formula; symmetry; case; theory; remark; result; observed
ZnZrMg; P4/nmm, no. 129; -; r²SCAN; -; "cell parameter a 3.121 angstrom; lattice parameter c 12.01 angstrom; D_calc 5.133 g/cm3; ⟨dNN⟩ 2.855 angstrom"; -
Mg2Cd4Se4TeS; Cm; -; PET-OMat-S (machine-learned potential); without LO-TO splitting; top zone-centre optical mode 311 cm-1; -
ordered Mg0.8Zn0.2Te; R3m, no. 160; -; PET-OMAD-S (machine-learned potential); -; formation energy per atom -0.7 eV atom⁻¹; -
Y3Pd3Al2Cd; Amm2; -; r²SCAN; -; calculated bandgap 0.0 eV; -
Pt3NiSi8; Pm-3m, no. 221; -; GGA-PBEsol; -; "reflectance at 589 nm 44.53 %; k (193 nm) 2.255"; -
ordered Na0.5Li0.5TaO3; R3, no. 146; R3 atomic arrangement with 23% mixed pairs; GW (G0W0@r2SCAN); -; calculated bandgap 4.6 eV; -
CsCl-type cobalt monosilicide; Pm-3m, no. 221; uniaxial strain ε = +0.8% along [001]; r²SCAN; -; "D_calc 6.838 g/cm3; ⟨dNN⟩ 2.394 angstrom; shortest center-to-vertex distance in the Co coordination polyhedron 2.394 angstrom; maximum first-shell Co–neighbour separation r_max 2.394 angstrom; average lateral strain -0.268 %"; unstrained CoSi (FeSi type, P213): density 6.506 g/cm³
GaAlPAs; Pmm2; -3% biaxial strain in the (001) plane; GGA-PBEsol; -; "maximum first-shell As–neighbour separation r_max 2.417 angstrom; strain component in the direction normal to (001) 2.808 %"; -
PbY3C; Pm-3m, no. 221; ε_biax = +0.8% in the (110) plane; GGA-PBEsol; -; "density of states N(E) averaged over approximately EF ± 0.2 eV 0.456 states/eV per atom; ΔE vs. the undeformed cell 1.627 meV atom⁻¹; average in-plane stress (tensile positive) 1.455 GPa"; -
Cu4AgNb; F-43m, no. 216; -; r²SCAN; -; formation energy per atom 0.1 eV atom⁻¹; -
antifluorite magnesium silicide; -; uniaxial strain ε = +0.8% along [111]; r²SCAN; -; atomic volume 21 Å3/atom; unstrained Mg2Si (Fm-3m): volume 21.34 Å³/atom (diffraction)
BaLaNiSbO6; Cm; at 4 GPa; GGA-PBEsol; doubtful; electron band mass 1.64 m0; -
AlW2C; P63/mmc, no. 194; +2.25% shear, axes [11-20] and [0001]; r²SCAN; -; "density of states N(E) averaged over approximately EF ± 0.2 eV 0.608 states/eV per atom; ΔE vs. the undeformed cell 2.970 meV atom⁻¹; shear stress τ 3.153 GPa"; -
Ga2InPdLa; Imm2, no. 44; -; r²SCAN; -; atomic volume 22 Å3/atom; -
V3Se4; P-1; +1.5% uniaxial strain along [100]; GGA-PBEsol; -; total magnetic moment per atom 0.0 μB/atom; -
TiW2Se6; P-6m2, no. 187; -; PET-OMat-S (machine-learned potential); doubtful: it includes the strain energy of another functional's geometry; formation energy per atom -0.7 eV atom⁻¹; -